{"compound": "rock-salt YN", "space_group": "Fm-3m", "method": "HSEsol", "volume [Å³/atom]": 14.3, "experimental value": "volume 14.50 Å³/atom (diffraction)"}
{"compound": "monoclinic CuAlTeSe", "space_group": "Cc", "method": "r2SCAN meta-GGA", "volume [Å³/atom]": 24.3}
{"compound": "cubic La₃Ga₅O₁₂ (lanthanum gallium garnet)", "space_group": "Ia3̄d", "method": "HSE06 hybrid DFT", "volume [Å³/atom]": 12.7}
{"compound": "monoclinic disilver carbonate", "method": "r2SCAN meta-GGA", "volume [Å³/atom]": 12.5, "experimental value": "volume 12.57 Å³/atom (diffraction)"}
{"compound": "rhombohedral AlGeTe", "space_group": "R3̄m", "method": "r2SCAN meta-GGA", "volume [Å³/atom]": 29.1}
{"compound": "monoclinic Mg₂HgSe₃", "space_group": "Cc", "method": "r2SCANh", "volume [Å³/atom]": 27.1}
{"compound": "trigonal NaCu₂Te₂", "space_group": "P3̄m1", "method": "r2SCAN+rVV10", "volume [Å³/atom]": 23.1}
{"compound": "triclinic Li₄CoF₇", "space_group": "P1", "method": "r2SCAN+U", "volume [Å³/atom]": 10.0}
{"compound": "InSnTe2", "space_group": "R-3m", "method": "r2SCAN+rVV10", "volume [Å³/atom]": 30.6}
{"compound": "MnTiSe4", "space_group": "P2/m", "method": "r2SCAN meta-GGA", "volume [Å³/atom]": 22.9}
{"compound": "monoclinic Fe₃Ga₄", "space_group": "C2/m", "method": "r2SCAN meta-GGA", "volume [Å³/atom]": 13.7, "experimental value": "volume 13.88 Å³/atom (diffraction)"}
{"compound": "MgSb2", "space_group": "I4122", "method": "r2SCAN meta-GGA", "volume [Å³/atom]": 31.3}
{"compound": "monoclinic Na₂ZnGe₃", "space_group": "Cm", "method": "r2SCAN meta-GGA", "volume [Å³/atom]": 20.0}
{"compound": "monoclinic NaGd₂Te₃", "space_group": "C2/m", "method": "r2SCAN meta-GGA", "volume [Å³/atom]": 31.0}
{"compound": "trigonal Mg₃BiSb", "space_group": "P3m1", "method": "HSE06 hybrid DFT", "volume [Å³/atom]": 26.9}
{"compound": "tetragonal Nb₂Se", "space_group": "P4/nmm", "method": "vdW-DF3-opt2", "volume [Å³/atom]": 18.8, "experimental value": "Nb2Se (C2/m): volume 18.51 Å³/atom (diffraction)"}